{"compound": "CoPtAl2", "space_group": "P21, no. 4", "system": "-1.5% uniaxial deformation along [100]", "method": "PET-OMat-S (machine-learned potential)", "elastic strain energy [meV/atom]": 1.872, "tension-positive uniaxial stress [GPa]": -2.976}
{"compound": "C4H8N10O8", "space_group": "P-1, no. 2", "method": "r2SCAN+rVV10", "atomic volume [A^3/atom]": 9.3, "measured": "volume 9.79 Å³/atom (296 K, diffraction)"}
{"compound": "TiPtSe4", "space_group": "P2/m, no. 10", "method": "vdW-DF-C09", "density of states within about 0.2 eV of the Fermi energy [states/eV per atom]": 0.260}
{"compound": "CdMoIr2", "space_group": "P4/mmm, no. 123", "method": "PBEsol+DMFT", "calculated bandgap [eV]": 0.00}